First-principles data

According to r²SCAN and r²SCAN+rVV10, Tl4SiS4 [No. 9] (remark: signs depend on the cell's orientation) has a Pockels coefficient r21 of -1.17 pm/V, a Pockels coefficient r33 of 0.86 pm/V, a Pockels coefficient r53 of 0.37 pm/V and a Pockels coefficient r23 of -0.04 pm/V.
At the r²SCAN level, Zn2MgS3 [No. 44] shows a mean LO phonon frequency ωLO of 45 meV.
According to r²SCAN+U, MnMg4O5 [No. 12] has a root-mean-square displacement of Mg along one axis at 298 K of 0.065 Å, a root-mean-square displacement of Mn along one axis at 298 K of 0.066 Å and a root-mean-square displacement of O along one axis at 298 K of 0.066 Å.
At the r²SCAN level, B2 NiSi [Pm-3m] shows a resistivity temperature coefficient α at 300 K of 0.36 % per K, a ρ(77 K) of 3.5 μΩ cm, a ρ_wire (8 nm, 300 K, best of three axes) of 32 μΩ cm, a current-weighted electron mean free path at 300 K of 6.6 nm, a Drude momentum relaxation time at 300 K of 7.3 fs and a κel at 300 K from the Wiedemann–Franz relation of 38 W/mK.
According to r²SCAN, ScRbS2 [No. 166] has a mean on-site interatomic force constant (IFC) for Rb of 41 N/m, a mean on-site interatomic force constant (IFC) for Sc of 121 N/m and a mean on-site interatomic force constant (IFC) for S of 101 N/m.
According to r²SCAN, PbMgO3 [R3c] has a max. phonon frequency of 613 cm-1, a highest zone-centre LO frequency of 613 cm-1, a ⟨ωph⟩ of 339 cm-1, a Debye characteristic temperature from the first moment of the phonon spectrum of 650 K, a maximum phonon gap width Δω_max of 49 cm-1 and a ZPVE of 63.0 meV per atom.
At the r²SCAN level, beta-Mg2P2O7 [No. 12] shows a formation energy per atom of -2.8 eV atom⁻¹.
At the r²SCAN+U level, SnCr2TeO8 [No. 65] (temperature: 600 K) shows a lattice thermal conductivity of 15 W/mK, an isotopically pure lattice thermal conductivity of 16 W/mK, a lattice thermal conductivity of a polycrystal with 100 nm grains of 10 W/mK, a phonon thermal diffusivity Dph of 4.5 mm²/s, a constant-volume heat capacity of 3.46 MJ/(m³ K) and a heat-capacity-weighted anharmonic phonon linewidth as a percentage of frequency of 1.6.
According to r²SCAN and HSE06, Ru3PtY2Ba6O18 [No. 156] has a wavenumber of the most intense infrared band of 608 cm-1, an infrared intensity IIR of the strongest IR-active phonon of 5722 km/mol, a total infrared intensity of 30648 km/mol and a highest polar LO phonon frequency of 800 cm-1.
At the r²SCAN level, SrSc2S4 [Pnma] shows a constant-volume specific heat capacity at 298 K of 0.520 J g⁻¹ K⁻¹.
At the r²SCAN level, TiBaN2 [No. 129] (temperature: 300 K) shows a wavenumber below which vibrational modes carry 50% of the heat current of 65 cm-1 and a wavenumber below which vibrational modes carry 90% of the heat current of 398 cm-1.
According to r²SCAN, Ga12PdY4 [No. 229] has an electrical resistivity at 300 K of 27 μΩ cm.
At the r²SCAN level, cubic WCaBa2O6 shows a mean atomic volume of 15 Å³/atom. Measurements on WCaBa2O6 (I4/m) find a volume of 14.76 Å³/atom (diffraction).
According to r²SCAN, Ca3BaF8 [No. 221] (temperature: 300 K) has a median phonon MFP for thermal transport of 13 nm, a median velocity of the phonons responsible for heat conduction of 2.7 km s⁻¹ and a median lifetime of heat-carrying phonons of 3.8 ps.
At the r²SCAN+rVV10 and r²SCAN level, BiMg3Sb [No. 156] shows a maximum thickness-shear electromechanical coupling coefficient k² of 0.5 %, a largest effective e31 of a substrate-clamped film of 0.20 C/m² and a maximum piezoelectric energy-harvesting figure of merit (FOM) of 0.16 GPa.
At the r²SCAN+rVV10 level, TiZnBaSe4 [No. 125] (temperature: 600 K) shows a κL ∥ a (within one 100 nm grain) of 0.65 W/mK, a grain-interior phonon thermal conductivity parallel to b at 100 nm grain size of 0.65 W/mK and an intragranular κ_lat along the c axis (grain size 100 nm) of 1.1 W/mK.
According to r²SCAN, AlRbF4 [No. 127] has an εs of 6.
According to r²SCAN+rVV10, K4HgAs2 [R-3m] (at 300 K) has a phonon frequency at 50% of cumulative κ_lat (grain size 100 nm) of 31 cm-1 and a phonon frequency at 90% of cumulative κ_lat (grain size 100 nm) of 90 cm-1.
At the r²SCAN level, Al5Sc3O12 [No. 230] shows a mean on-site interatomic force constant (IFC) for Sc of 198 N/m, a mean on-site interatomic force constant (IFC) for Al of 424 N/m and a mean on-site interatomic force constant (IFC) for O of 272 N/m.
At the HSE06+SOC level, PbAuY [No. 216] shows a S_undoped(300 K) of -31 μV/K, a S_undoped(600 K) of -40 μV/K and a S_undoped(900 K) of -46 μV/K.
According to r²SCAN+U, MoSrO3 [No. 11] has a max. phonon frequency of 756 cm-1, a ⟨ωph⟩ of 314 cm-1, a Debye characteristic temperature from the first moment of the phonon spectrum of 602 K, a maximum phonon gap width Δω_max of 35 cm-1, a ZPVE of 58.4 meV per atom and a constant-volume specific heat capacity at 298 K of 0.434 J g⁻¹ K⁻¹. Experimentally, MoSrO3 (Pm-3m) has a Debye temperature of 510 K (polycrystal, 89% dense, from elastic constants, ultrasonic pulse-echo sound speeds).
At the r²SCAN level, VYOSe2 [No. 12] (temperature: 600 K) shows a cubic anharmonic force as a percentage of the harmonic force at classical thermal displacements of 24, a four-phonon scattering as a percentage of all scattering of heat-carrying phonons of 15 and a coherence contribution to lattice thermal conductivity in percent of 16.
According to HSE06+SOC, conduction-band electrons in C12H10Br4Hg2N4 [No. 2] has a Seebeck coefficient at 600 K and a carrier concentration of 1e+18 cm⁻³ of -721 μV/K, a Seebeck coefficient at 600 K and a carrier concentration of 1e+19 cm⁻³ of -522 μV/K, a Seebeck coefficient at 600 K and a carrier concentration of 1e+20 cm⁻³ of -323 μV/K and a Seebeck coefficient at 600 K and a carrier concentration of 1e+21 cm⁻³ of -116 μV/K.
According to r²SCAN, Mg23Th6 [No. 225] (remark: without LO-TO splitting) has a highest-frequency Γ mode without LO–TO splitting of 322 cm-1.